Calculations on MgAuGa in F-43m with hybrid DFT (HSE06) yield a volume per atom of 20 Å³/atom. Measurements on MgAuGa (P-62m) find a volume of 17.62 Å³/atom (296 K, diffraction).
Calculations on B2MgO6Sr2 in C2/m with PET-OMat-S (machine-learned potential) yield a volume per atom of 12 Å³/atom. When it is measured, the volume is 11.35 Å³/atom (113 K, diffraction).
Calculations on SrPbCu2O2S2 in P3m1 with r2SCAN+rVV10 yield a volume per atom of 18 Å³/atom.
With DFT (PBEsol), we obtain for BaMgCu2Si2 in P-3m1 a volume per atom of 19 Å³/atom.